Calculated properties

Task: estimate the DD-r²SCANH with spin-orbit coupling result for NaIn3As2Se2 (P-4m2).
Answer: theoretical bandgap energy 1.21 eV

Q: What does r2SCAN give for a neutral La vacancy in LaAg2Zn3 (P6/mmm)?
A: The change in total cell magnetization due to one vacancy is 0.00 μ_B.

Task: estimate the rev-vdW-DF2 result for manganese bismuth telluride (R-3m).
Answer: cell volume per atom 31.6 Å³/atom
In the lab, it shows a volume of 31.69 Å³/atom (diffraction).

Task: estimate the r²SCAN+rVV10 result for the (112) face of LaAl4 (I4/mmm).
Answer: work function φ 4.01 eV

Q: What does HSE06 give for MgZn3Te4 (I-42m)?
A: The cell volume per atom is 30.2 Å³/atom.

Task: estimate the r²SCAN+rVV10 result for lithium fluorosulfonate (C2/m).
Answer: cell volume per atom 12.2 Å³/atom
Measurements on LiSO3F (C2/m) find a volume of 13.50 Å³/atom (diffraction).

Task: estimate the r2SCAN result for interstitial As in Sr2RhO3 (Immm).
Answer: relaxation volume of one As interstitial 23.3 Å3 and change in total magnetic moment of the cell on adding one As atom 9 μ_B

Task: estimate the an independent-particle absorption spectrum (r²SCAN+rVV10, shifted to G0W0's gap) result for alacranite (As8S9) (P2/c) (gap: G0W0, wavelength: 589, thickness: 500).
Answer: theoretical offset of the absorption edge above Eg 0.22 eV, n(589 nm) 2.71 and optical birefringence at 589 nm 0.099
As measured, it has a refractive index of 2.39 (alacranite, at 589 nm, least principal value).

Task: estimate the HSE06 result for ZnNiO2 (R-3m).
Answer: formation energy -1.44 eV per atom

Task: estimate the r2SCAN result for ZrPd2Zn (Pmmn).
Answer: cell volume per atom 16.1 Å³/atom

Task: estimate the r2SCAN result for Sn7TaW8O32 (P1).
Answer: cell volume per atom 13.4 Å³/atom

Q: What does r2SCAN give for the (103) face of BaMg2GaSi (I4mm)?
A: The ΔE_ads of undissociated H2 at the r²SCAN level is -0.08 eV.

Q: What does r2SCAN give for the (101) face of TiCoPt (Cmcm)?
A: The E_surf is 2.14 J/m^2.

Q: What does r2SCAN give for SZO (Cmcm)?
A: The O vacancy formation energy E_vac at the surface is 5.99 eV.

Task: estimate the r2SCAN result for ZrCu4Ag (F-43m).
Answer: magnetization M 0.00 μ_B/atom

Q: What does r2SCAN give for LaScSb (I4/mmm)?
A: The density is 5.83 g/cc, the E_compound − E_competing phases is -16 meV/atom, the atomization energy per atom is 4.54 eV per atom and the total density of states (TDOS) at EF is 0.66 per eV per atom.